Calculated properties

Q: What does DFT-LDA give for GeZrO3 in Amm2?
A: The calculated smallest direct gap is 2.960 eV.

Task: estimate the AM05 result for the Sr-La compound SrLa in P-6m2 (remark: without LO-TO splitting).
Answer: highest zone-center phonon frequency 114 cm⁻¹

Q: What does PBE+SOC give for the zirconium molybdenum nitride ZrMoN2 in P-3m1 (+2% strain along [1-100], no Poisson relaxation)?
A: The calculated band gap is 0.00 eV.

Task: estimate the HSE06@PBE result for LiI in Fm-3m.
Answer: calculated band gap 5.29 eV
When it is measured, the band gap is 5.9 eV.

Task: estimate the DFT (PBEsol) result for the niobium manganese silicide NbMnSi in P-62m (under biaxial strain of +1.5% in the (0001) plane).
Answer: lattice constant a 6.461 Å, lattice constant c 3.369 Å, density 7.196 g/cm³, mean distance to the nearest neighbour 2.444 Å, shortest distance from Nb to its first shell of neighbours 2.585 Å and longest distance from Nb to its first shell of neighbours 2.846 Å
Experiment gives unstrained NbMnSi (P-62m) a = 6.416, c = 3.553 Å (diffraction).

Task: estimate the DFT (PBE) result for IrMoO5 in Amm2 (-0.8% biaxial strain in the (001) plane) (remark: doubtful).
Answer: density of states within about 0.2 eV of the Fermi level 0.256 states/eV per atom

Task: estimate the DFT (PBEsol) result for PdNiSi in P-62m (+4.5% uniaxial strain along [0001], other dimensions held) (remark: doubtful).
Answer: energy relative to the unstrained cell 16.98 meV/atom

Q: What does WC give for zinc-blende CdTe in F-43m?
A: The calculated band gap is 0.55 eV.
In experiments on it, the band gap is 1.59 eV (single crystal, 0 K, band-edge photoluminescence).

Q: What does optB88-vdW give for the hafnium titanium vanadium nitride Hf2TiVN4 in P4mm (-3.6% [100] uniaxial strain)?
A: The calculated band gap is 0.00 eV.

Task: estimate the WC result for a 2D sheet of PbSeO3.
Answer: ionization potential 6.33 eV

Q: What does DFT (PBEsol) give for the rhodium iridium oxide RhIrO4 in Cmmm (pressure: 8 GPa)?
A: The volume is 10.1 Å³ per atom.

Task: estimate the DFT (PBE) result for the manganese iron selenide MnFeSe2 in P-3m1 (-2.4% [0001] uniaxial strain).
Answer: volume 16.5 Å³ per atom

Task: estimate the DFT (PBE) result for K4SbTaO6 in P3.
Answer: bulk modulus 37 GPa

Task: estimate the GFN1-xTB (tight binding) result for W4S5Se3 in Pm (under biaxial strain of +2% in the (001) plane) (remark: doubtful: it relaxed to a cell whose proportions differ from the given one's by over 8%).
Answer: mean electron effective mass 0.61 electron masses

Q: What does PBE+D3(BJ) give for Al2PSb in R3m (pressure: 4 GPa) (remark: without LO-TO splitting)?
A: The highest zone-center phonon frequency is 448 cm⁻¹.

Q: What does DFT (PBEsol) give for hexagonal TiB2 (pressure: 16 GPa)?
A: The density of states within about 0.2 eV of the Fermi level is 0.117 states/eV per atom.

Task: estimate the DFT (PBE) result for the gallium aluminum arsenide GaAlAs2 in P3m1 (remark: doubtful).
Answer: static dielectric constant 14.3

Task: estimate the r2SCAN+rVV10 result for the zirconium titanium nitride ZrTiN2 in Cmmm (under biaxial strain of +1% in the (010) plane).
Answer: density of states within about 0.4 eV of the Fermi level 0.392 states/eV per atom

Task: estimate the PET-MAD-S 1.6 (machine-learned potential) result for GaAlAsSb in R3m (under biaxial strain of -3% in the (0001) plane).
Answer: energy relative to the unstrained cell 20.02 meV/atom and mean in-plane stress, positive in tension -4.328 GPa

Q: What does GLLB-SC give for the barium lead zirconium oxide BaPbZr2O6 in P4/mmm (remark: doubtful)?
A: The hole mass (harmonic mean over directions) is 1.720 m_e.

Task: estimate the DFT-LDA result for the tin arsenide Sn3As2 in Pn-3m (at the lattice parameters of Zn3As2).
Answer: calculated band gap 0.00 eV

Task: estimate the HSE06@PBE result for the potassium cadmium phosphide K4CdP2 in R-3m (+1.6% strain along [11-20], no Poisson relaxation).
Answer: calculated smallest direct gap 1.505 eV

Task: estimate the DFT (PBE) result for Zn6S5Te in Cm.
Answer: mean electron effective mass 0.15 electron masses

Q: What does revTPSS give for TaNb7P8 in Fmm2?
A: The density of states within about 0.4 eV of the Fermi level is 0.262 states/eV per atom.

Task: estimate the HSE06 hybrid DFT result for Mg2HfGeO6 in R3 (at 4 GPa).
Answer: calculated band gap 6.42 eV

Task: estimate the DFT (PBEsol) result for CdMg3S4 in P3m1.
Answer: hole mass (harmonic mean over directions) 0.595 m_e

Task: estimate the DFT (PBE) result for Hg3SSeTe in P3m1 (remark: doubtful).
Answer: elastic constant C13 27.12 GPa, elastic constant C33 70.63 GPa and elastic constant C44 11.73 GPa

Task: estimate the PBE+D3(BJ) result for the copper tin oxide CuSnO2 in P4mm.
Answer: density of states within about 0.2 eV of the Fermi level 0.436 states/eV per atom and mean Fermi velocity 3.379 10⁵ m/s

Task: estimate the DFT (PBEsol) result for the Fe-Co compound Fe2Co in Fmmm (remark: doubtful).
Answer: density of states within about 0.2 eV of the Fermi level 0.677 states/eV per atom

Q: What does DFT (PBE) give for the platinum cobalt telluride PtCoTe2 in R-3m (remark: doubtful)?
A: The formation energy is 0.09 eV per atom.

Q: What does DFT (PBE) give for NaCl-type SmO (pressure: 12 GPa)?
A: The calculated band gap is 0.00 eV.

Task: estimate the GFN1-xTB (tight binding) result for Ge3Si7 in Imm2 (pressure: 6 GPa).
Answer: calculated smallest direct gap 0.184 eV